Q: What does N12 give for CrHfF<sub>6</sub> (#139) (at 3 GPa)?
A: The largest atomic spin magnetic moment is 3.668 μ_B, the magnetocrystalline anisotropy energy (positive for an easy axis) is 0.156 meV atom⁻¹, the E<sub>MCA</sub>/V (easy axis positive) is 1.531 MJ/m³ and the orbital magnetic moment of the most magnetic element is -0.059 μ_B.

Task: estimate the rVV10 result for C<sub>8</sub>H<sub>12</sub>Cl<sub>4</sub>N<sub>4</sub>O<sub>2</sub>V<sub>2</sub> (#2) (at 1 GPa).
Answer: largest atomic spin magnetic moment 0.672 μ_B

Task: estimate the mBEEF result for CsErS<sub>2</sub> (#166).
Answer: largest atomic spin magnetic moment 2.617 μ_B

Task: estimate the HSE06+D3(BJ) result for HfV<sub>2</sub>SnS<sub>8</sub> (#10) (on the lattice of TiV2SnS8).
Answer: largest atomic spin magnetic moment 1.041 μ_B

Task: estimate the r2SCAN result for VCu<sub>3</sub> (#221).
Answer: largest atomic spin magnetic moment 2.378 μ_B

Q: What does HSE06 give for Ba<sub>2</sub>UNiO<sub>6</sub> (#225)?
A: The largest atomic spin magnetic moment is 1.695 μ_B.

Task: estimate the HSE06 result for MnTcF6 (Fm-3m) (spins alternating (111) planes).
Answer: largest atomic spin magnetic moment 4.617 μ_B

Task: estimate the HSEsol result for cubic Sr<sub>2</sub>NiWO<sub>6</sub>.
Answer: largest atomic spin magnetic moment 1.724 μ_B
As measured, Sr2NiWO6 (tetragonal B-site ordered double perovskite, I4/m) has an ordered moment of 1.9 μB (for Ni, 1.5 K, neutron powder diffraction).

Task: estimate the HSE06 result for ScNiCr<sub>2</sub>O<sub>6</sub> (#146).
Answer: largest atomic spin magnetic moment 2.823 μ_B

Q: What does vdW-DF-cx give for MnHfF6 (R-3)?
A: The largest atomic spin magnetic moment is 4.622 μ_B.

Q: What does HSE06 give for SnCu3O4 (Fmm2)?
A: The largest atomic spin magnetic moment is 0.576 μ_B.

Q: What does HSE06 give for SrCrF<sub>4</sub> (#140) (spins ferromagnetic)?
A: The largest atomic spin magnetic moment is 3.716 μ_B.

Q: What does HSE06 give for TaTi<sub>2</sub>O<sub>6</sub> (#149)?
A: The largest atomic spin magnetic moment is 0.807 μ_B.

Q: What does PBEsol give for Ag<sub>2</sub>MnSeO<sub>6</sub> (#146) (spins parallel)?
A: The largest atomic spin magnetic moment is 2.586 μ_B.

Task: estimate the rVV10 result for α-O (C2/m) (-4.5% biaxial strain in the (100) plane, other dimensions held).
Answer: largest atomic spin magnetic moment 0.645 μ_B

Task: estimate the HSE06 result for FeNiTi<sub>2</sub>O<sub>6</sub> (#146).
Answer: largest atomic spin magnetic moment 3.678 μ_B